NbSSe (P-3m1, #164) (P-3m1 ordering, 12% unlike pairs) was studied in rSCAN, where its density of states within about 0.4 eV of the Fermi energy equals 0.523 states/eV per atom. Within evGW0@r2SCAN, Bi6O8Se (R-3, #148) (cell parameters taken from Bi6O8S) is found to have a calculated bandgap energy of 2.71 eV. antimony tritelluride (Sb2Te3) (Fdd2, #43) was studied in PET-OMat-S (machine-learned potential) (remark: doubtful: it relaxed to a cell whose proportions differ from the given one's by over 8%), where its mean atomic volume equals 36.2 Å³ per atom. Measurements on Sb2Te3 (R-3m) find a volume of 31.24 Å³/atom (diffraction). Within optB88-vdW, VHfCN (R3m) is found to have a mean atomic volume of 10.5 Å³ per atom. Within MS0, BiGeI6Tl (P312, #149) (cell parameters taken from CsGeBiI6) is found to have a calculated smallest valence-to-conduction band gap at the same k-point of 2.320 eV. Within HSE12, AgTiZn2 (Fm-3m, #225) is found to have an elastic modulus C44 of 66.54 GPa, a Voigt-Reuss-Hill Poisson ratio ν_VRH of 0.333, a polycrystalline longitudinal sound velocity of 4.655 km/s, a polycrystalline shear wave velocity of 2.329 km/s and a θD from elastic constants of 312.6 K. Bi2NbO8Ta (P2/c, #13) was studied in r²SCAN, where its ρ equals 7.210 g/cc, its nearest-neighbor distance averaged over all atoms equals 1.937 Å, its unit cell dimension a equals 6.270 Å, its length of lattice vector b equals 10.54 Å, its cell parameter along the c axis equals 6.271 Å and its ∠(a, c) of the conventional cell equals 114.3 °. AuInMg2S4 (I-42m, #121) (+3% equibiaxial strain in (001)) was studied in PET-MAD-S 1.6 (machine-learned potential), where its elastic strain energy equals 5.894 meV/atom and its avg. in-plane stress (+ = tension) equals 1.322 GPa. Within SCAN+rVV10, B2 IrAl (Pm-3m) (-0.75% biaxial strain in the (111) plane) is found to have a density of states within about 0.2 eV of the Fermi energy of 0.227 states/eV per atom, an elastic strain energy of 3.804 meV/atom and an avg. in-plane stress (+ = tension) of -4.473 GPa. Within LDA, UPt (Cmcm) is found to have a density of states within about 0.2 eV of the Fermi energy of 2.505 states/eV per atom, a mean magnitude of the group velocity on the Fermi surface of 1.190 10⁵ m/s and a spin polarization P close to the Fermi level of 15.61 %. Al2Ca2MgTl4 (P-1, #2) was studied in BEEF-vdW, where its density of states within about 0.4 eV of the Fermi energy equals 0.425 states/eV per atom. CuDyGe2Ni (I-4m2, #119) was studied in PBEsol+DMFT, where its largest persistent d-electron local moment in the paramagnet equals 0.055 Bohr magnetons, its maximum instantaneous local moment of a d shell equals 0.968 Bohr magnetons and its quasiparticle mass enhancement equals 1.114. AgLiSc2Se4 (Ima2, #46) was studied in PBEsol, where its ΔHf equals -1.31 eV/atom. Within LDA, C7Cl5N (Pc, #7) (remark: doubtful) is found to have a harmonic average of the effective mass of holes over crystal directions of 3.144 m₀. PbV5 (Cmmm, #65) was studied in PET-MAD-S 1.6 (machine-learned potential), where its lowest optical phonon frequency at Γ (imaginary shown as negative) equals 104.0 1/cm. Within PBEsol, CoAuSn6 (R-3) is found to have a ΔHf of -0.05 eV/atom. Within r²SCAN, tetragonal triuranium silicide (+1.2% equibiaxial strain in (100)) is found to have a cell parameter along the c axis of 8.637 Å, a ρ of 16.02 g/cc, a nearest-neighbor distance averaged over all atoms of 2.870 Å, a shortest center-to-vertex distance in the Si coordination polyhedron of 2.956 Å, a distance from silicon to the furthest atom in its first coordination sphere of 3.035 Å and an out-of-plane strain ε⊥ for the (100) orientation of -0.683 %. Experimentally, unstrained U3Si (I4/mcm) has a density of 15.3 g/cm³ (298 K). Experimentally, unstrained U3Si (δ, tetragonal, I4/mcm) has a = 6.03, c = 8.696 Å. Within PBEsol, Pb2NbN3 (C2/c) is found to have a calculated bandgap energy of 1.37 eV. Se3Sn2Te3Zn4 (C2/m, #12) was studied in PET-OMat-S (machine-learned potential), where its ΔHf equals -0.34 eV/atom. Within HSE06, GeMgO6Zn4 (P3, #143) is found to have a calculated smallest valence-to-conduction band gap at the same k-point of 3.076 eV. CrPdPtRh (P4mm, #99) was studied in r²SCAN, where its unit cell dimension a equals 2.714 Å, its cell parameter along the c axis equals 7.735 Å, its ρ equals 13.30 g/cc, its nearest-neighbor distance averaged over all atoms equals 2.653 Å, its shortest center-to-vertex distance in the Pd coordination polyhedron equals 2.714 Å and its distance from palladium to the furthest atom in its first coordination sphere equals 2.839 Å. Co2Y3Zn (P4/mmm, #123) was studied in PET-OMat-S (machine-learned potential), where its B0 equals 69 GPa. La2Cu2AlInGa4 (Pmm2) was studied in r²SCAN, where its mean atomic volume equals 19.9 Å³ per atom. Be5Fe (F-43m, #216) (-1.5% strain applied along the [001] axis) was studied in r²SCAN, where its net magnetization equals 0.31 μB per atom.